DFT results

When the (0 0 1) face of Nb6 Ta2 Ti1 [C2/m] (5.0-Å-thick slab) is calculated with DFT-PBEsol, the surface formation energy is 2.77 J/m^2.
When layered hexagonal MgMoN2 is calculated with MS2, the calculated widest gap in the density of states around EF is 0.824 eV and the calculated HOMO-LUMO gap is 0.824 eV.
We ran DFT-r2SCAN on the point defect Pd_{Pt} (next to 8 Fe and 4 Pt) in Fe5 Pt3 [Cmmm] (1/12 substitution) and found that its DOS within ~0.4 eV of EF is 0.656 states/eV per atom, its spin polarization near the Fermi level is -60.11 %, its total spin moment ms of the cell is 65.5 μB and its highest spin magnetic moment among all atomic sites is 3.204 μB.
When the point defect Al_{Zn} (next to 2 Pt and 1 Zn) in Pt1 Y2 Zn3 [Pmm2] (1/24 substitution) is calculated with DFT-HSE06, the DOS within ~0.4 eV of EF is 0.522 states/eV per atom.
We ran HSE12s on the (11-20) face of Bi1 Cd1 Cl6 K1 [P312] (6.9-Å-thick slab) and found that its VBM depth below vacuum is 8.31 eV.
When Ca1 Cd1 Mg2 Se4 [I4/mmm] is calculated with rMS-RPBEl, the average volume per atom is 23.5 Å³/atom.
We ran r2SCAN+rVV10 on an ultrathin sheet of Mo2 S1 Te3 [C2/m] (layer number N = 1) (remark: doubtful) and found that its VBM depth below vacuum is 5.43 eV.
We ran DFT-r2SCAN on LaY2Lu3N6 [C2/m] and found that its average volume per atom is 14.7 Å³/atom.
We ran r2SCAN+SOC on the point defect Sb_{Se} (3-fold site) in Se3 V2 [P21/m] (1/18 substitution) and found that its DOS within ~0.4 eV of EF is 0.691 states/eV per atom.
When the (11-20) surface of VCo2NiSi5 [P3m1] (7.5 Å film) is calculated with r2SCAN+rVV10, the DOS within ~0.2 eV of EF is 0.408 states/eV per atom.
When Ta1 W6 [R-3] is calculated with PET-MAD-S 1.6 (machine-learned potential), the frequency of the lowest Γ-point optical mode (negative values denote imaginary frequencies) is 123.8 1/cm.
When the point defect Si_{B} in LiTCB (LiBC4N4) [P-43m] (1/4 substitution) is calculated with DFT-r2SCAN, the lattice parameter a is 5.558 Å, the ⟨d⟩ from the doped site to its 4 NNs is 1.821 Å and the per-atom volume change ΔV/V0 is 3.752 %.
We ran PET-OMat-S (machine-learned potential) on Br substituting for Te (site 2 of 2) in La4AsTe3 [Cmmm] (1 in 12) and found that its ΔE_sub is 0.37 eV.
We ran DFT-HSE06 on Au8 Pd1 [I4/mmm] and found that its DOS within ~0.2 eV of EF is 0.235 states/eV per atom.
We ran HSE06+D3 on a sheet of TeAsI [P21/m] (3 layers) and found that its calculated band gap is 1.43 eV.
We ran DFT-r2SCAN on the point defect S_{O} (10-fold site) in α-strontium monouranate (3.57% S substitution) and found that its lattice parameter a is 4.019 Å, its unit cell dimension c is 18.37 Å, its ⟨d⟩ from the doped site to its 10 NNs is 2.766 Å and its per-atom volume change ΔV/V0 is 4.041 %.
When Cd substituting for Au (6-fold site) in Ca2Au9Sn [C2/m] (1 in 27) is calculated with optB88-vdW (remark: doubtful: the cells may differ in a second way, such as a distortion that only some of them made, so their differences needn't come from the stated change), the DOS within ~0.4 eV of EF is 0.352 states/eV per atom.
When Al5 Rh4 Ta1 [P4/mmm] is calculated with DFT-r2SCAN, the DOS within ~0.4 eV of EF is 0.304 states/eV per atom.
When the point defect P_{S} (next to 4 Zn) in Hg1 S2 Se1 Zn2 [R3m] (1/8 substitution) is calculated with DFT-HSE06, the calculated HOMO-LUMO gap is 0.000 eV.
We ran DFT-PBEsol on RaCd2P2 [P-3m1] and found that its θD^el is 250.2 K.
Experiment gives F6 Ni1 Sr1 (R-3m) a volume of 12.02 Å³/atom (diffraction). When F6 Ni1 Sr1 [R-3m] is calculated with DFT-PBEsol, the average volume per atom is 12.1 Å³/atom.
When Al3 Ga1 In1 Ir1 Nd1 [Fmmm] is calculated with SevenNet-l3i5 (machine-learned potential) (remark: not the ground state), the bulk modulus K is 88 GPa.
We ran DFT-r2SCAN on the (1 0 0) face of calcium carbonate-IIIb (8.7-Å-thick slab) and found that its electron affinity (EA) is 0.73 eV.
When Bi1 S15 Ta8 [R3m] is calculated with HSE06+D3(BJ), the DOS within ~0.4 eV of EF is 0.402 states/eV per atom.